Compound, Space group, Case, Functional, Remark, Result, experiment
(101)-oriented tetragonal LaSbTe surface, "P4/nmm, no. 129", slab thickness = 7.9 Å, SevenNet-0 (machine-learned potential), -, γ_surf 0.48 J/m^2, -
orthorhombic RuTiO4, "Cmmm, no. 65", "N_O (next to 2 Ru and 1 Ti), 25% N-doped", DFT (PBEsol), -, DOS near E_F (about ±0.4 eV) 0.278 states/eV per atom, -
IrSbS, Pmn21, "Se substituting for S, 1 in 8", r2SCAN meta-GGA, doubtful: it includes the strain energy of another functional's geometry, substitutional energy 0.16 eV, -
Y2Te2S, -, "neutral S_Te in a sheet, 35-atom supercell, elemental reference states", rSCAN, doubtful: it includes the strain energy of another functional's geometry, defect formation energy -1.36 eV, -
(010)-oriented orthorhombic tantalum pentoxide surface, "Cmmm, no. 65", slab thickness = 6.6 Å, SCAN, doubtful: it includes the strain energy of another functional's geometry, γ_surf 0.84 J/m^2, -
beta-mercury sulfide, "F-43m, no. 216", -, Stillinger-Weber (force field), -, volume per atom 25.1 Å^3/atom, volume 25.05 Å³/atom (diffraction)
tetragonal Ni3V13, "P4/mmm, no. 123", "neutral Vac_Ni (site 1 of 3), 32-atom host supercell", DFT (PBE), -, DOS near E_F (about ±0.4 eV) 1.192 states/eV per atom, -
rhombohedral sodium tantalate, "R3c, no. 161", -, DFT (PBEsol), -, volume per atom 11.9 Å^3/atom, NaTaO3 (Pnma): volume 11.74 Å³/atom (diffraction)
(110)-oriented chalcopyrite copper aluminum disulfide surface, -, slab thickness = 7.4 Å, DFT (PBE), -, electron affinity (EA) 3.64 eV, -
stannite GaZn2CuSe4, -, "neutral V_Ga, 32-atom host supercell", DFT (PBEsol), -, average outward displacement of the defect's nearest neighbors -0.153 angstrom; maximum host-atom displacement 0.155 angstrom, -
MnP-type nickel monosilicide, "Pnma, no. 62", -, DFT (PBE), -, formation enthalpy -0.50 eV atom⁻¹, "formation enthalpy -86.3 kJ/mol, or -0.447 eV/atom"
4H-tin disulfide, -, "2D sheet, 1-layer-thick film", rSCAN, doubtful: it includes the strain energy of another functional's geometry, formation enthalpy -0.50 eV atom⁻¹, -
(001)-oriented monoclinic silver diphosphide surface, "P2_1/c, no. 14", slab thickness = 10.7 Å, DFT (PBEsol), -, mean nearest-neighbor separation 2.257 angstrom; film thickness measured between the outermost atomic centers 9.592 angstrom; shortest nearest-neighbor distance 2.107 angstrom, -
cubic In4P3N, "P-43m, no. 215", -, r2SCAN meta-GGA, -, polycrystalline shear modulus in the Voigt-Reuss-Hill approximation 35.77 GPa; VRH-averaged elastic modulus E 93.33 GPa; mixing enthalpy with respect to F-43m InP and F-43m InN 105.8 meV/atom; Poisson's ratio from the Hill-averaged bulk and shear moduli 0.304; Vickers hardness (empirical model) 5.402 GPa; longitudinal sound velocity v_l (polycrystalline) 4.976 km/s, -
Si3CGe2, P3m1, "neutral Ge vacancy (site 1 of 4), 36-atom cell", DFT-LDA, -, net μ_spin per cell 0.000 μB; max. atomic spin moment m_s 0.000 μB, -
(11-20)-oriented rhombohedral Al7Mg surface, "R-3m, no. 166", slab thickness = 5.8 Å, PET-MAD-S 1.6 (machine-learned potential), -, γ_surf 0.91 J/m^2, -
wulfenite (PbMoO4), I41/a, "neutral Pb vacancy, 24-atom cell, from the pure elements", DFT (PBEsol), -, defect formation energy 5.19 eV, -
trigonal LiSbTe2, "P-3m1, no. 164", -, HSE06@PBE, -, calculated maximum bandgap in the neighbourhood of the Fermi energy 0.968 eV; calculated HOMO-LUMO energy gap ΔE_HL 0.968 eV, -
(11-20)-oriented trigonal Y3C2I surface, "P-3m1, no. 164", slab thickness = 7.5 Å, r2SCAN meta-GGA, -, electron affinity (EA) 2.15 eV, -
(110)-oriented orthorhombic MoTiN surface, "Imma, no. 74", slab thickness = 4.5 Å, PET-OMat-S (machine-learned potential), -, γ_surf 2.50 J/m^2, -
(100)-oriented monoclinic AlGaO3 surface, "C2/m, no. 12", slab thickness = 5.8 Å, DFT (PBEsol), -, mean nearest-neighbor separation 1.839 angstrom; film thickness measured between the outermost atomic centers 4.030 angstrom; shortest nearest-neighbor distance 1.821 angstrom, -
rhombohedral BiNbLi2O6, "R-3, no. 148", -, MACE-MPA-0 (machine-learned potential), without LO-TO splitting, highest-frequency Γ mode without LO–TO splitting 711 cm⁻¹, -
monoclinic SO6I2, "C2/c, no. 15", "2D sheet, 1-layer-thick film", PBE+D3(BJ), -, calculated lowest direct bandgap 2.267 eV, -
Au3Ag3Sn2, P-6m2, "Bi substituting for Sn (site 1 of 2), 25% Bi", RPBE, doubtful, DOS near E_F (about ±0.4 eV) 0.269 states/eV per atom, -
rhombohedral NbTaLi2O6, "R3, no. 146", -, DFT-LDA, doubtful, electron band mass 2.82 m₀, -
(100)-oriented tetragonal LiZrSiAs surface, "P4/nmm, no. 129", slab thickness = 7.3 Å, DFT-LDA, -, calculated energy band gap 0.00 eV, -
W6C5, C2/m, -, DFT (PBE), -, volume per atom 11.0 Å^3/atom, -
monoclinic GaIn5Se6, "Cm, no. 8", "2D sheet, 1-layer-thick film", PBE+D3(BJ), doubtful, VBM depth below vacuum 6.00 eV, -
SnGeO4, P21/c, "In substituting for Sn, 25% In", DFT (PBE), doubtful, net μ_spin per cell 0.141 μB; max. atomic spin moment m_s 0.029 μB, -
rhombohedral BiSbSe3, "R3m, no. 160", "2D sheet, 2L", PBE+D3(BJ), doubtful, electron affinity (EA) 4.94 eV, -
orthorhombic Fe2Mn, "Cmmm, no. 65", -, PET-OMat-S (machine-learned potential), -, bulk modulus 175 GPa, -
rhombohedral ScLuB2S6, "R-3, no. 148", "Pb_Lu, substitution level 1/4", HSE03, -, calculated maximum bandgap in the neighbourhood of the Fermi energy 1.961 eV; max. atomic spin moment m_s 0.114 μB, -